Computed values

* MgZnO2 (space group Pmn21): HSE06 hybrid DFT computed lowest direct band-gap energy E_dir 3.460 eV [measured: MgZnO2 (alloy, P63mc): band gap = 4.5 eV (film)]
* α-quartz SiO2 (space group P3221), ε_biax = -3% in the (0001) plane: revTPSS computed lowest direct band-gap energy E_dir 6.338 eV [measured: unstrained SiO2 (P42/mnm): optical gap = 8.75 eV (single crystal, 290 K, optical absorption threshold)]
* W2TeSe3, sheet: HSE06@PBE computed lowest direct band-gap energy E_dir 2.029 eV
* HfZr3O8 (space group P-4m2), +3% biaxial strain in the (001) plane: HSE06@PBE computed lowest direct band-gap energy E_dir 5.638 eV